CaPb$_2$Br$_2$Cl$_4$ [Cm]; r²SCAN+rVV10 (remark: doubtful); orientationally averaged effective hole mass (harmonic average): 1.650 m_0
Y$_2$Mn$_2$IrRuGe$_4$ [C222]; HSE12; calculated band gap: 0.00 eV
Y2PdAg [P4/mmm]; HSE03; volume: 22.9 A^3/atom
Zr2V3Mn [R-3m]; hybrid DFT (HSE06); volume: 15.6 A^3/atom
CsVCl6 [R-3]; DD-PBE0; calculated E$_g$ (direct): 2.631 eV
CdZnPb2As4 [I-4]; PET-OMAD-S (machine-learned potential); volume: 27.8 A^3/atom
LaMo5 [P4/mmm]; DFT (r2SCAN); calculated band gap: 0.00 eV
intermetallic Ni$_3$Sn$_4$ [C2/m], 20 GPa; hybrid DFT (HSE06); volume: 15.5 A^3/atom [experiment: Ni3Sn4 (C2/m) at ambient pressure: volume 17.86 Å³/atom (diffraction)]
intermetallic HfIr$_5$Al$_4$ [P4/mmm]; DFT-PBEsol (remark: without LO-TO splitting); highest phonon wavenumber at q = 0 (without LO–TO splitting): 438 cm⁻¹
intermetallic VCo$_2$Zn [Fm-3m]; r²SCAN+SOC; N(E) within ~0.2 eV of E$_F$: 0.520 states/eV per atom; largest local spin magnetic moment μ$_{spin}$: 0.880 Bohr magnetons; maximum magnitude of the site-projected orbital moment: 0.020 Bohr magnetons
vanadium nickel silicide V$_2$NiSi$_2$ [Immm]; AM05 (remark: doubtful: it includes the strain energy of another functional's geometry); E$_{form}$: -0.60 eV atom⁻¹
Al₂GaInO₆ [R3̄]; DFT (r2SCAN) (remark: without LO-TO splitting); highest phonon wavenumber at q = 0 (without LO–TO splitting): 712 cm⁻¹
vanadium cadmium chloride V$_2$CdCl$_6$ [C2/m]; r²SCAN+D3(BJ) (remark: not the ground state; without LO-TO splitting); highest phonon wavenumber at q = 0 (without LO–TO splitting): 288 cm⁻¹
MgZn$_3$Se$_3$Te [P3m1], +0.5% (11-20) biaxial strain; hybrid DFT (HSE06); calculated E$_g$ (direct): 1.461 eV; ΔE vs. the undeformed cell: 0.383 meV/atom; direction-averaged in-plane stress σ$_{ip}$ (positive for tension): 0.481 GPa
Ag$_2$HgCl$_2$Br$_2$ [C2], [001]–[010] shear strain: +3.38%; DFT-PBEsol (remark: doubtful); mean high-frequency relative permittivity: 4.529; orientationally averaged refractive index in the long-wavelength limit: 2.128
potassium lanthanum lead fluoride KLaPbF$_6$ [P3]; DFT (LDA) (remark: doubtful: it includes the strain energy of another functional's geometry); E$_{form}$: -3.47 eV atom⁻¹